Calculated properties

compound, symmetry, case, theory, remark, result, experimental value
O4TiW, Cmmm, uniaxially strained by -3% along [100], PBEsol, -, density of states within about 0.2 eV of the Fermi level 0.619 states/eV per atom, -
Li2NPPb, P4/mmm, -, WC, -, density of states within about 0.2 eV of the Fermi level 0.527 states/eV per atom, -
TiRhPdSn, F-43m, at 15 GPa, PBEsol, -, density of states within about 0.2 eV of the Fermi level 0.825 states/eV per atom; mean Fermi velocity 2.585 10⁵ m/s, -
BaCCo2N, Fmmm, -3% equibiaxial strain in (001), LDA, -, density of states within about 0.2 eV of the Fermi level 0.542 states/eV per atom, -
InMg5, P-62m, -, LDA (VWN), doubtful, density of states within about 0.2 eV of the Fermi level 0.442 states/eV per atom, -
hexagonal Ag2O, P-3m1, +1.5% biaxial strain in the (0001) plane, LDA, -, "density of states within about 0.2 eV of the Fermi level 0.586 states/eV per atom; mean Fermi velocity 4.171 10⁵ m/s; energy relative to the unstrained cell 1.533 meV/atom; mean in-plane stress, positive in tension 1.291 GPa", -
Cl2Sb2ScTa, P2/m, pressurized to 8 GPa, revTPSS, -, density of states within about 0.2 eV of the Fermi level 0.486 states/eV per atom, -
HfWC2, R-3m, -, LDA, -, density of states within about 0.2 eV of the Fermi level 0.271 states/eV per atom; mean Fermi velocity 6.314 10⁵ m/s, -
double perovskite Ba2CoMoO6, -, -, WC, -, density of states within about 0.2 eV of the Fermi level 0.442 states/eV per atom; spin polarisation near the Fermi level -99.99 %; largest spin moment on one atom 2.572 μB, "ordered moment = 2 μB (for Co, 4 K, neutron diffraction)"
Ni2Sn, P63/mmc, pressurized to 10 GPa, PBEsol, -, density of states within about 0.2 eV of the Fermi level 0.565 states/eV per atom, -
Cl3Ni3P3Te, R3, -, LDA, -, density of states within about 0.2 eV of the Fermi level 0.626 states/eV per atom, -
Co3Fe2Ni3, P4mm, +3% equibiaxial strain in (001), RPBE, -, density of states within about 0.2 eV of the Fermi level 0.738 states/eV per atom; spin polarisation near the Fermi level -57.44 %; largest spin moment on one atom 2.712 μB, -